At the PBEsol level, the zircon-type BNbO4 (110) surface (4.4 Å slab) shows a theoretical band gap of 2.49 eV.
According to r2SCAN, CoNiGeSi (No. 26) has a theoretical band gap of 0.00 eV.
According to PBEsol, GaAlO3 (R-3) has a theoretical band gap of 4.03 eV. When GaAlO3 (alloy, R-3c) is measured, the band gap is 6.45 eV (film, XPS energy-loss onset).
At the r2SCAN level, a sheet of PbZrS2F2 (No. 99) (number of layers: 1) shows a theoretical band gap of 2.22 eV.
According to optB88-vdW, the GeSi5 (11-20) surface (No. 156) (3.9 Å thick hydrogen-passivated film) has a theoretical band gap of 2.22 eV.
According to r2SCAN, the TiNbSi4 (010) surface (No. 38) (7.0 Å slab) has a theoretical band gap of 0.00 eV.
According to r²SCAN+D3(BJ), BiSbSeTe2 (No. 160) has a theoretical band gap of 0.17 eV.
According to r2SCAN, zinc-blende Si0.5Ge0.5 has a theoretical band gap of 0.78 eV. When Si0.5Ge0.5 (alloy, amorphous) is measured, the optical gap is 1.43 eV (film, hydrogenated a-Si,Ge:H, about 50 at.% Ge, magnetron sputtered, Tauc plot).
At the SCAN level, the (010) surface of CdPbO2 (P21/m) (8.0 Å film) shows a theoretical band gap of 2.35 eV.
At the r2SCAN level, Cs3P2Br7Cl2 (Cm) shows a theoretical band gap of 1.99 eV.
At the HSE06@PBE level, the (11-20) surface of CuPt-ordered GaAlAs2 (R3m) (4.1 Å film) shows a theoretical band gap of 2.43 eV.
At the HSE06@PBE level, ordered Na0.75Li0.25F (No. 221) shows a theoretical band gap of 8.62 eV.
According to HSE06, Al2B2N2SbAs (No. 25) has a theoretical band gap of 0.62 eV.
At the PBEsol level, ordered Al0.75In0.25N (No. 215) shows a theoretical band gap of 2.46 eV.
According to LDA, In4Ga4AsP7 (Pm) has a theoretical band gap of 0.77 eV.
At the HSE06 level, bismuth telluride chloride (No. 186) shows a theoretical band gap of 1.73 eV. In the lab, BiTeCl (P63mc) shows a band gap of 0.77 eV (an absorption edge that doping may raise slightly, at 5 K, by infrared transmission, on thin flakes).
At the HSE06@PBE level, PbSnS2 (No. 38) shows a theoretical band gap of 1.07 eV. Experimentally, PbSnS2 (Pnma) has an optical gap of 1.05 eV.
At the GLLB-SC level, the zinc-blende gallium(III) phosphide (110) surface (7.8 Å slab) shows a theoretical band gap of 2.34 eV. When bulk GaP (F-43m) is measured, the band gap is 2.26 eV (approximate).
According to optB86b-vdW, a (001) film of tantalum metal (thickness ≈ 10 Å, Au substituted for the outermost Ta) has a theoretical band gap of 0.00 eV.
At the HSE06@PBE level, the GeSi2N4 (010) surface (No. 11) (4.4 Å slab) shows a theoretical band gap of 1.91 eV.
According to PBE0@PBE, the tetragonal γ-lithium metaaluminate (001) surface (14.1 Å slab) has a theoretical band gap of 6.36 eV.
At the HSEsol level, the ordered In0.4Ga0.4Al0.2As (11-20) surface (No. 160) (4.2 Å slab) shows a theoretical band gap of 2.27 eV.
According to PBEsol+D3(BJ), GaAl2As3 (I-4m2) has a theoretical band gap of 1.30 eV.
According to PBE0@PBE, a sheet of CdSnS2 (R3m) (2 layers) has a theoretical band gap of 2.20 eV.